PBEsol+U predicts that anatase TiO2 (I41/amd) (-1% biaxial strain in the (001) plane) has a volume of 12 Å3/atom. When unstrained TiO2 (I41/amd) is measured, the volume is 11.36 Å³/atom (diffraction).
PBEsol gives MgBa2Sb2 (P-3m1, trigonal) a calculated density of 4.783 g/cm³, a mean NN distance of 3.310 Å, a lattice parameter a of 5.526 Å, a unit-cell edge length c of 7.122 Å and an avg. NN distance at the Mg site (12 neighbors) of 3.636 Å.
optB88-vdW predicts that VK2Br6 (Fm-3m, cubic) (spin polarization neglected) (remark: doubtful: it includes the strain energy of another functional's geometry) has a relative energy vs. FM start of 220.6 meV per V atom.
r2SCAN+rVV10 gives NiAlCl6 (C2/m) (+3% biaxial strain in the (100) plane) a volume of 22 Å3/atom.
SCAN predicts that Re6CoNi (P-6m2) (remark: doubtful: it includes the strain energy of another functional's geometry) has a formation energy from the elements of 0.1 eV per atom.
HSE06 predicts that BaSbO3 (C2/m, monoclinic) (uniaxially strained by +2.25% along [001], zero transverse strain) (remark: doubtful: the k-points may have missed a band edge, or a crossing of bands) has a calculated band gap of 1.6 eV. Experiment gives unstrained BaSbO3 (breathing-distorted cubic perovskite, Fm-3m) a smallest direct gap of 2.54 eV (powder, 300 K, diffuse reflectance spectroscopy).
MACE-MPA-0 (machine-learned potential) gives Pb7Se3Te4 (R-3m) (R-3m order with 43% unlike pairs) a θD from the mean sound velocity of 169.9 K.
PET-OMat-S (machine-learned potential) predicts that Al4Ni2CoIr (Amm2, orthorhombic) has a K0 of 175 GPa.
PBEsol predicts that NbTaN (Cm, monoclinic) (+0.75% equibiaxial strain in (001)) (remark: doubtful) has a total energy per atom referenced to zero strain of 1.955 meV per atom.
TASK gives a sheet of MgCl2 (-0.5% biaxial strain in its plane) a hole effective mass mh* harmonically averaged over directions of 1.071 m0.
MACE-MPA-0 (machine-learned potential) predicts that MoFeMn2O6 (R3, rhombohedral) has a volume of 12 Å3/atom.
LDA predicts that Al3P2Sb (Immm, orthorhombic) (lattice fixed to that of Al3As2Sb) has a density of electronic states g(E) within roughly 0.2 eV on either side of the Fermi level of 0.309 states/eV per atom.
PBEsol gives NiCe (R-3m, rhombohedral) a formation energy from the elements of 0.2 eV per atom. Measurements on NiCe (CrB type, Cmcm) find a formation enthalpy of -60.6 kJ/mol.
HSE12s predicts that IrFe3N (Pm-3m, cubic) has a calculated band gap of 0.0 eV.
LDA predicts that Sn2CrTe2F2 (P-4m2) (remark: not the ground state) has a magnetic moment of 0.0 Bohr magnetons per atom.
PBEsol gives Sn4La3Ge2 (C2/m, monoclinic) (remark: without LO-TO splitting) a highest-frequency Γ mode without LO–TO splitting of 178 cm-1.